Calculated properties

DFT-LDA predicts that MnLaYO4 (space group I4mm) (remark: doubtful: it includes the strain energy of another functional's geometry) has a formation energy from the elements of -2.99 eV/atom.

PET-OMAD-S (machine-learned potential) gives B11 AgTi (space group P4/nmm) (+0.75% isotropic strain within the (001) plane) a total energy per atom referenced to zero strain of 0.778 meV/atom and an average in-plane stress (tensile positive) of 0.929 GPa.

DFT (PBEsol) gives NiTiSi₂ (space group P4/mmm) (+1.5% isotropic strain within the (001) plane) a lowest optical phonon frequency at Γ (imaginary shown as negative) of 86.58 cm^-1.

r2SCAN meta-GGA predicts that Ni4MgGe (space group P-6m2) (at 15 GPa) has an atomic volume of 10.9 A^3/atom.

optB88-vdW predicts that Nb (space group Im-3m) has an atomic volume of 18.0 A^3/atom. In experiments on it, the volume is 18.07 Å³/atom (diffraction).

DFT (PBE) predicts that Pt2GeSi (space group Pmn21) (+1.5% biaxial strain in the (001) plane) has a unit-cell parameter a of 3.710 Å, a cell parameter along the b axis of 5.891 Å, a lattice constant c of 5.987 Å, a theoretical density of 12.46 g cm⁻³, an average nearest-neighbor distance ⟨d_NN⟩ of 2.485 Å and a minimum first-shell distance around Si of 2.439 Å.

DFT (PBE) predicts that ordered Sc₀.₂₅Ga₀.₅Al₀.₂₅N (space group Pm) (uniaxial strain ∥ [010]: -1%) has a unit-cell parameter a of 5.264 Å, a cell parameter along the b axis of 3.235 Å, a lattice constant c of 5.693 Å, a theoretical density of 4.580 g cm⁻³, an average nearest-neighbor distance ⟨d_NN⟩ of 1.946 Å and a minimum first-shell distance around Al of 1.889 Å.

PBE+D3(BJ) gives B1 aluminium nitride a computed band-gap energy of 4.55 eV. In the lab, AlN (wurtzite, P63mc) shows a band gap of 6.2 eV (300 K, direct).

DFT (PBEsol) gives CuMgO₂ (space group P-6m2) a magnetic moment per atom of 0.09 μ_B/atom.

LDA (VWN) predicts that LiCaInF6 (space group P-31c) has a computed band-gap energy of 5.24 eV.

WC predicts that GaSrLiP₂ (space group I-4m2) has an atomic volume of 19.5 A^3/atom.

DFT (PBE) predicts that CuPt-ordered GaP₀.₅As₀.₅ (space group R3m) (uniaxial strain ∥ [0001]: +0.8%) has an atomic volume of 22.4 A^3/atom.

LAK predicts that wurtzite BP (space group P63mc) has a computed band-gap energy of 1.67 eV. Measurements on BP (zinc blende, F-43m) find a band gap of 1.97 eV (single crystal, 298 K, indirect, electroluminescence).

rVV10 gives ScNbSn2F6 (space group Amm2) a formation energy from the elements of -2.37 eV/atom.

GFN1-xTB (tight binding) gives Co₃RuSi₈ (space group C2/m) (at a pressure of 4.5 GPa) an atomic volume of 14.0 A^3/atom.

r2SCAN meta-GGA gives TaRuSi (space group Ima2) (+2% biaxial strain in the (001) plane, other dimensions held) an average nearest-neighbor distance ⟨d_NN⟩ of 2.541 Å, a minimum first-shell distance around Ta of 2.593 Å and a first-shell Ta bond distance (max.) of 2.931 Å.

DFT (PBEsol) gives Ga4As3Sb (space group Amm2) (remark: doubtful) a Debye characteristic temperature from elastic data of 303.1 K.

WC predicts that Co₂Mo (space group P6₃/mmc) has a D(E) averaged from about 0.4 eV below to about 0.4 eV above E_F of 1.529 states/eV per atom.

DFT-LDA predicts that Pb2SnGeF8 (space group P4mm) (remark: doubtful: it includes the strain energy of another functional's geometry) has a formation energy from the elements of -2.53 eV/atom.

GW (G₀W₀@PBE) predicts that wurtzite boron nitride (uniaxial strain ∥ [0001]: +1%) has a computed band-gap energy of 6.86 eV. In the lab, unstrained BN (phase not stated) shows a band gap of 6.4 eV (300 K, indirect).

r2SCAN meta-GGA predicts that Y₃GeN₃O₂ (space group Fmm2) has a theoretical density of 6.056 g cm⁻³, an average nearest-neighbor distance ⟨d_NN⟩ of 2.053 Å, a unit-cell parameter a of 9.123 Å, a cell parameter along the b axis of 11.08 Å, a lattice constant c of 8.967 Å and a mean radius of the first coordination shell around the yttrium site of 2.560 Å.

r2SCAN meta-GGA predicts that CrK₂CsO₃ (space group Cmcm) has a maximum atom-resolved spin moment of 2.670 μ_B.

DFT (PBE) predicts that Sn₆Mn₆Mg (space group P6/mmm) (non-spin-polarized) (remark: doubtful) has a D(E) averaged from about 0.4 eV below to about 0.4 eV above E_F of 1.560 states/eV per atom.

PET-OMAD-S (machine-learned potential) predicts that SiGe (space group Cm) has an atomic volume of 21.2 A^3/atom.

PBE+D3(BJ) gives BiSbSeTe₂ (space group C2/m) an atomic volume of 30.8 A^3/atom.

r2SCAN meta-GGA predicts that PbSiCSn (space group Pmm2) (using the GeSiCSn cell parameters) has a D(E) averaged from about 0.2 eV below to about 0.2 eV above E_F of 0.231 states/eV per atom.

PET-MAD-S 1.6 (machine-learned potential) gives In₂PbO₄ (space group Ama2) (+2.25% shear, axes [001] and [010]) a total energy per atom referenced to zero strain of 0.286 meV/atom and a shear stress σ_s of 0.241 GPa.

DFT (PBEsol) gives ordered Sc₀.₅Al₀.₅BN₂ (space group P-42m) a theoretical density of 3.517 g cm⁻³, an average nearest-neighbor distance ⟨d_NN⟩ of 1.732 Å, a unit-cell parameter a of 4.031 Å, a lattice constant c of 4.347 Å and a ⟨d⟩ from the B site to its 4 NNs of 1.661 Å.

r2SCAN meta-GGA gives Pb₃GeS₄ (space group P4/mmm) an electron effective mass m* of 0.16 mₑ.

SevenNet-l3i5 (machine-learned potential) predicts that 2H-germanium (+1.2% isotropic strain within the (0001) plane) has a total energy per atom referenced to zero strain of 2.072 meV/atom and an average in-plane stress (tensile positive) of 1.133 GPa.

HSEsol gives a 2D slab of manganese thiophosphate (in-plane ε_xx = ε_yy = +1.5%) a maximum atom-resolved spin moment of 4.512 μ_B.

PBE+D3(BJ) gives ordered Sc₂Se₁.₅Te₁.₅ (space group P2/m) a hole eff. mass (directional harmonic avg.) of 0.269 mₑ.